We ran MACE-MPA-0 (machine-learned potential) on ordered Ba$_{3}$Mg$_{0.5}$Zn$_{0.5}$Se$_{4}$ (R32, No. 155) and found that its bulk elastic modulus is 35 GPa.

We ran HSE06 hybrid DFT on open-framework Si (Si24) (Cmcm) (+0.5% biaxial strain in the (010) plane) and found that its maximum distance from Si to its first-shell neighbors is 2.380 angstrom and its (010) out-of-plane strain is -0.197 %.

We ran r2SCAN meta-GGA on SnAlF$_{5}$ (Immm, No. 71) and found that its volume per atom is 14.8 Å³ per atom.

When PbSn$_{2}$S$_{3}$ (P-3m1, No. 164) is calculated with r2SCAN meta-GGA, the bulk elastic modulus is 58 GPa.

We ran MACE-MPA-0 (machine-learned potential) on CaZn3SeTe3 (R3m) and found that its volume per atom is 31.4 Å³ per atom.

We ran r2SCAN+rVV10 on MoIr5 (P2/m) and found that its average DOS within approximately ±0.4 eV of the Fermi level is 0.655 states/eV per atom.

We ran DFT (PBEsol) on barium fluosilicate (BaSiF$_{6}$) (Fm-3m, No. 225) and found that its arithmetic mean of the Voigt and Reuss shear moduli is 17.25 GPa, its VRH Young's modulus is 46.29 GPa, its single-crystal elastic constant C11 is 122.0 GPa, its single-crystal elastic constant C12 is 12.23 GPa and its single-crystal elastic constant C44 is 5.82 GPa.

We ran DFT (PBEsol) on Na2MoOBr5 (I4mm) (remark: not the ground state; doubtful) and found that its electron effective mass is 1.21 m_0.

When 1T-titanium disulphide (ε_[11-20] = -1%, uniaxial) is calculated with r2SCAN+D3(BJ) (remark: doubtful: the gap is so narrow that the bands may be crossed or inverted), the computed minimum direct energy gap is 0.550 eV.

When CsLaS$_{2}$ (R3m, No. 160) is calculated with r2SCAN meta-GGA, the lowest optical phonon frequency at Γ (imaginary shown as negative) is 51.06 cm-1, the lattice thermal conductivity (κ$_{xx}$ + κ$_{yy}$ + κ$_{zz}$)/3 at room temperature is 2.712 W/(m·K), the lattice thermal conductivity perpendicular to the c axis at room temperature is 3.323 W/(m·K), the phonon thermal conductivity along the c-axis at room temperature is 1.491 W/(m·K) and the isotopically pure lattice thermal conductivity κ$_{pure}$ at room temperature, averaged over x, y and z is 2.716 W/(m·K).

We ran MACE-MPA-0 (machine-learned potential) on gadolinium sesquioxide (Gd$_{2}$O$_{3}$) (R-3c, No. 167) and found that its maximum zone-centre phonon frequency ω$_{max}$ of the modelled cell is 534.2 cm-1.

When ordered CuSn$_{0.5}$Si$_{0.5}$O$_{3}$ (Pmm2, No. 25) is calculated with r2SCAN+D3(BJ) (remark: not the ground state), the formation energy is -1.58 eV per atom.

When SnPbGe$_{4}$S$_{2}$Te$_{4}$ (Cm, No. 8) is calculated with DFT (PBEsol) (remark: without LO-TO splitting), the maximum zone-center phonon frequency (no LO-TO splitting) is 205 cm-1.

We ran DFT (PBEsol) on TaW$_{3}$ (Immm, No. 71) and found that its bulk elastic modulus is 294 GPa.

We ran WC on SrInBi (P3m1) (remark: without LO-TO splitting) and found that its maximum zone-center phonon frequency (no LO-TO splitting) is 123 cm-1.

We ran r2SCAN meta-GGA on TiNbNi$_{2}$Zn$_{2}$ (P-3m1, No. 164) (+2% [1-100] uniaxial strain, lateral dimensions fixed) and found that its lowest optical phonon frequency at Γ (imaginary shown as negative) is 102.4 cm-1.

When yttrium oxide bromide (YOBr) (P4/nmm, No. 129) (in the unit cell of LaOBr) is calculated with GW (G0W0@r2SCAN), the computed minimum direct energy gap is 5.838 eV.

When RbKAu2Se2 (P-3m1) is calculated with r2SCAN meta-GGA, the lowest optical phonon frequency at Γ (imaginary shown as negative) is 33.13 cm-1.

We ran DFT (PBEsol) on Sr$_{2}$Ca$_{2}$Pb$_{2}$P$_{2}$BiSb (Cm, No. 8) and found that its volume per atom is 31.5 Å³ per atom.

We ran DFT (PBEsol) on BeZn3S4 (P-4m2) and found that its elastic-constant Debye temperature T$_{D}$ is 407.4 K.

We ran PET-MAD-S 1.6 (machine-learned potential) on Hf$_{4}$AgZnN$_{2}$ (P-6m2, No. 187) and found that its lowest optical phonon frequency at Γ (imaginary shown as negative) is 36.49 cm-1.

When MgIn$_{3}$Sc$_{4}$Ni$_{2}$ (Amm2, No. 38) is calculated with MACE-MPA-0 (machine-learned potential), the volume per atom is 20.2 Å³ per atom.

When CaZrSb (P4/nmm) is calculated with rev-vdW-DF2 (remark: doubtful: it includes the strain energy of another functional's geometry), the formation energy is -0.79 eV per atom.

When IrRhZnAl (F-43m, No. 216) ((110) in-plane biaxial strain of -0.8%) is calculated with r2SCAN meta-GGA, the lowest optical phonon frequency at Γ (imaginary shown as negative) is 180.8 cm-1.

When LiLaPtSn (F-43m, No. 216) is calculated with r2SCAN meta-GGA, the formation energy is -0.92 eV per atom.

We ran DFT (PBEsol) on Co$_{2}$Al$_{2}$Si (P-3m1, No. 164) (ε_[0001] = +1%, uniaxial) and found that its volume per atom is 12.7 Å³ per atom.

When Ca$_{2}$Y$_{2}$AgAuTe$_{6}$ (Amm2, No. 38) ((001) in-plane biaxial strain of -2%) is calculated with r2SCAN meta-GGA (remark: doubtful), the direction-averaged optical dielectric constant is 9.213 and the long-wavelength refractive index n$_{∞}$ averaged over polarisation directions is 3.035.

When BaPtZn (P6$_{3}$/mmc, No. 194) (ε_[11-20] = +1%, uniaxial) is calculated with HSE06 hybrid DFT, the computed electronic band gap is 0.00 eV.

When ordered WTaSi$_{3.5}$Ge$_{0.5}$ (I4mm, No. 107) is calculated with PET-MAD-S 1.6 (machine-learned potential), the volume per atom is 14.0 Å³ per atom.

We ran HSE06 hybrid DFT on Sr$_{2}$PdZn (R3m, No. 160) (remark: doubtful) and found that its mean Fermi velocity ⟨v$_{F}$⟩ is 6.119 10⁵ m/s.

We ran r2SCAN+rVV10 on CaNiGa$_{2}$ (Cmcm, No. 63) and found that its volume per atom is 17.7 Å³ per atom. As measured, it has a volume of 18.29 Å³/atom (293 K, diffraction).

We ran DFT (PBEsol) on ordered KBeP$_{0.5}$As$_{0.5}$ (P-6m2, No. 187) and found that its lowest optical phonon frequency at Γ (imaginary shown as negative) is 73.03 cm-1.